DFT results

compound	space group	system	lab value	functional	result
Rb2Ba2(O2)3	I213	-	-	DFT (r2SCAN)	density ρ 5.04 g cm⁻³; signed distance to the hull of all other phases (positive above) 69 meV per atom; cohesive energy of the solid 3.90 eV/atom
Lu₂Be₃Si₃C₆	P31m	-	-	DFT (r2SCAN)	formation enthalpy -0.22 eV/atom
LuN	Fm-3m	-	smallest direct gap 1.6 eV (optical interband edge)	DFT (r2SCAN)	computed min. direct gap 0.89 eV
CaIr₃B₂	P6/mmm	-	-	DFT (r2SCAN)	B0 245 GPa
Ti₄MoGeB₂	I4/mcm	-	-	DFT (r2SCAN)	mean atomic volume 13.4 Å³ per atom
TlCo2SbO6	R-3	no spin	-	r2SCAN+rVV10	mean atomic volume 14.5 Å³ per atom
NiCoF₆	P2₁/c	transition: Curie	-	r2SCAN+U fit to orders	Weiss constant from a fit to ordered spin states 179 K; magnon band width W_mag (fit to spin configurations) 104 meV; spin-wave stiffness constant from a fit to the energies of magnetic configurations 171 meV Å²
AgMnF₃	Pnma	-	-	r2SCAN+rVV10	density ρ 5.53 g cm⁻³; signed distance to the hull of all other phases (positive above) 73 meV per atom; cohesive energy of the solid 4.08 eV/atom